First-principles data

Task: estimate the PBE+U result for trigonal AgF₆FeZn in P321, no. 150.
Answer: magnetic moment per atom 0.18 Bohr magnetons per atom

Q: What does PBE give for orthorhombic Ba₄CaO₁₅Zr₅ in Cmmm, no. 65?
A: The heat of formation is -3.25 eV/atom.

Task: estimate the PET-MAD-S 1.6 (machine-learned potential) result for monoclinic Ge₁₅Si in Pm, no. 6 (P = 2 GPa).
Answer: volume 22.1 Å3/atom

Task: estimate the r2SCAN result for cubic HgO₆Pb₂Te in Fm3̄m, no. 225.
Answer: calculated lowest direct band-gap energy E_dir 0.749 eV

Task: estimate the PBEsol result for rhombohedral CNbSiTa in R3m, no. 160 (P = 5 GPa).
Answer: volume 13.5 Å3/atom

Q: What does SCAN give for Cs4Si3S3 in Fmm2?
A: The density of states N(E) averaged over approximately EF ± 0.2 eV is 0.258 states/eV per atom.

Task: estimate the PBEsol result for trigonal Al₅In₃P₈ in P3m1, no. 156.
Answer: heat of formation -0.41 eV/atom

Q: What does PET-OMat-S (machine-learned potential) give for tetragonal AlInN₃Sc in I4mm, no. 107 (+1.5% (001) biaxial strain, out-of-plane dimension fixed)?
A: The strain energy is 6.221 meV atom⁻¹ and the average in-plane stress (σxx + σyy)/2 (tensile > 0) is 5.654 GPa.

Task: estimate the EAM (force field) result for Fe9CoPtPd in Pm (+0.8% uniaxial strain along [001]).
Answer: volume 11.8 Å3/atom

Task: estimate the PBEsol result for BaFe2PAs in I4mm (+2.4% uniaxial strain along [110]).
Answer: density of states N(E) averaged over approximately EF ± 0.2 eV 0.545 states/eV per atom, strain energy 5.055 meV atom⁻¹ and uniaxial normal stress (compression negative) 3.794 GPa

Task: estimate the r2SCAN result for tetragonal C₂SiTa in P4̄m2, no. 115.
Answer: calculated Eg 0.00 eV

Task: estimate the PBE+D3(BJ) result for trigonal HfS₅Se₅V₄ in P3m1, no. 156.
Answer: heat of formation -0.90 eV/atom

Task: estimate the PBE result for tetragonal FeMg₂O₆V in P4/mmm, no. 123 (remark: doubtful: it includes the strain energy of another functional's geometry).
Answer: heat of formation -1.83 eV/atom

Task: estimate the SevenNet-l3i5+D3(BJ) (machine-learned potential) result for monoclinic HfNa₂O₄Zn in C2/m, no. 12 (+1.2% [010]/[100] shear strain) (remark: without LO-TO splitting).
Answer: highest phonon wavenumber at q = 0 (without LO–TO splitting) 603 1/cm

Q: What does PBEsol give for titanium mononitride (TiN) (+3% uniaxial strain parallel to [001])?
A: The mass density is 5.419 g/cc, the nearest-neighbor distance averaged over all atoms is 2.093 angstrom, the minimum distance from Ti to its nearest neighbors is 2.093 angstrom, the longest Ti bond length in the first coordination shell is 2.165 angstrom and the mean transverse normal strain is -0.449 %.
Measurements on unstrained TiN (face-centred cubic, Fm-3m) find a density of 5.43 g/cm³.

Task: estimate the PBEsol result for orthorhombic aluminium tantalate (AlTaO₄) in Pbcn, no. 60 (under biaxial strain of -1% in the (001) plane) (remark: doubtful).
Answer: electron band mass 1.10 m_e

Task: estimate the PBE+U result for cubic CCdPr₃ in Pm3̄m, no. 221.
Answer: density of states N(E) averaged over approximately EF ± 0.2 eV 0.962 states/eV per atom, spin polarization P close to the Fermi level -2.63 % and largest atomic spin magnetic moment 1.995 μ_B

Q: What does PBE give for B2 NiAl in Pm-3m?
A: The volume is 12.1 Å3/atom.
As measured, it has a volume of 11.96 Å³/atom (diffraction).

Q: What does GFN1-xTB (tight binding) give for trigonal GeSi₅ in P3m1, no. 156 (+2% uniaxial strain parallel to [0001])?
A: The calculated lowest direct band-gap energy E_dir is 1.003 eV.

Q: What does PBEsol give for orthorhombic Mo₂Si₆W in C222, no. 21 (+1% (010) biaxial strain, out-of-plane dimension fixed)?
A: The strain energy is 4.523 meV atom⁻¹ and the average in-plane stress (σxx + σyy)/2 (tensile > 0) is 5.494 GPa.

Task: estimate the PBE result for W2C in P-31m.
Answer: heat of formation -0.05 eV/atom
As measured, W2C (β) has a formation enthalpy of -26 kJ/mol, or -0.0898 eV/atom (single crystal).

Task: estimate the LDA result for trigonal Ga₅InP₆ in P3m1, no. 156 (at the lattice parameters of Ga₅InAs₆).
Answer: calculated Eg 0.37 eV

Q: What does PBEsol give for trigonal N₂TaW in P3m1, no. 156?
A: The calculated Eg is 0.00 eV.

Task: estimate the GFN1-xTB (tight binding) result for monoclinic GaIn₃N₄ in Pm, no. 6 (+2% (010) biaxial strain, out-of-plane dimension fixed).
Answer: strain energy 7.437 meV atom⁻¹ and average in-plane stress (σxx + σyy)/2 (tensile > 0) 3.544 GPa

Task: estimate the r2SCAN+rVV10 result for monoclinic IrOsSe₄ in P2/m, no. 10 (P = 3 GPa).
Answer: density of states N(E) averaged over approximately EF ± 0.2 eV 0.896 states/eV per atom

Task: estimate the r2SCAN+rVV10 result for rhombohedral Mo₂PTe₂ in R3̄m, no. 166.
Answer: density of states N(E) averaged over approximately EF ± 0.2 eV 0.715 states/eV per atom, spin polarization P close to the Fermi level 59.82 % and largest atomic spin magnetic moment 0.590 μ_B

Task: estimate the GW (G0W0@PBE) result for rhombohedral C₂GeSi in R3m, no. 160.
Answer: calculated Eg 2.15 eV

Task: estimate the LDA result for hexagonal N₃TaV₂ in P6̄m2, no. 187.
Answer: volume 9.0 Å3/atom

Task: estimate the PBEsol result for orthorhombic CCr₄N₃ in Pmmm, no. 47.
Answer: mass density 6.534 g/cc, nearest-neighbor distance averaged over all atoms 2.001 angstrom, lattice constant a 2.870 angstrom, unit cell dimension b 4.033 angstrom, lattice parameter c 5.752 angstrom and mean Cr-site bond distance (CN = 6) 2.027 angstrom

Q: What does PBE give for kyanite (Al₂O₅Si) (+3% uniaxial deformation along [001], cell otherwise fixed)?
A: The electron band mass is 0.39 m_e.

Q: What does PBEsol give for tetragonal Ca₂CdS₄Zn in P4/mmm, no. 123?
A: The calculated Eg is 0.00 eV.

Task: estimate the PBE+D3 result for orthorhombic germanium oxide (GeO₂) in Fddd, no. 70 (remark: doubtful).
Answer: mh* (harmonic average over directions) 2.257 m_e